Simulation summary

## orthorhombic ZnCa3 (Cmcm, #63)
r²SCAN results
cell parameter a: 4.028 Å
cell parameter along the b axis: 13.42 Å
c: 10.15 Å

## trigonal InIr2O6 (P-31m, #162)
r²SCAN results
cell parameter a: 5.155 Å
c: 4.556 Å
mass per unit volume: 9.425 g/cm3
avg. NN distance rNN: 2.002 Å
shortest nearest-neighbor distance: 1.979 Å

## trigonal Ga6N2P3As (P3m1, #156)
r²SCAN results
cell parameter a: 3.674 Å
c: 18.00 Å

## trigonal UCs2I6 (P-3m1, #164)
PBEsol results
cell parameter a: 8.253 Å
c: 6.804 Å
mass per unit volume: 5.235 g/cm3
avg. NN distance rNN: 3.207 Å
shortest nearest-neighbor distance: 2.970 Å

## In2AlN3 (R3), As substituting for N (site 2 of 4), 1 in 24
r²SCAN results
cell parameter a: 5.906 Å
c: 16.80 Å
average distance from the dopant site to its 4 nearest neighbors: 2.405 Å
change in cell volume per atom: 2.916 %

## AgH3NBr (P21/m)
r²SCAN results
cell parameter a: 4.240 Å
cell parameter along the b axis: 5.893 Å
c: 6.822 Å
expt.: a = 4.193, b = 5.873, c = 6.757 Å (100 K, X-ray diffraction, on the paper's own axes)

## Ba2CoZnN (P4/mmm), Ir substituting for Co, 1 in 6
r²SCAN results
cell parameter a: 5.800 Å
c: 3.563 Å
average distance from the dopant site to its 2 nearest neighbors: 1.907 Å
change in cell volume per atom: 1.294 %

## NbWS3Se (P3m1), Bi substituting for S (site 2 of 6), 1 in 24
r²SCAN+D3(BJ) results
cell parameter a: 3.290 Å
c: 25.26 Å
average distance from the dopant site to its 3 nearest neighbors: 2.856 Å
change in cell volume per atom: 2.328 %

## tetragonal RuNb8 (I4/mmm, #139)
r²SCAN results
cell parameter a: 9.794 Å
c: 3.266 Å
mass per unit volume: 8.950 g/cm3
avg. NN distance rNN: 2.795 Å
shortest nearest-neighbor distance: 2.782 Å

## monoclinic CdPb3SSe3 (Cm, #8)
HSE06 results
cell parameter a: 14.03 Å
cell parameter along the b axis: 4.257 Å
c: 7.378 Å
mass per unit volume: 7.689 g/cm3
avg. NN distance rNN: 2.885 Å
lattice angle β of the conventional cell: 100.6 degrees

## Ni2VP3 (Pmc21)
r²SCAN results
cell parameter a: 3.224 Å
cell parameter along the b axis: 8.721 Å
c: 5.198 Å
mass per unit volume: 5.937 g/cm3
avg. NN distance rNN: 2.266 Å
shortest nearest-neighbor distance: 2.200 Å

## tetragonal InPd2Pt (P4/mmm, #123), Au_{Pd} center, x_Au = 12.5%
r²SCAN results
cell parameter a: 4.026 Å
c: 4.018 Å
average distance from the dopant site to its 12 nearest neighbors: 2.861 Å
change in cell volume per atom: 1.032 %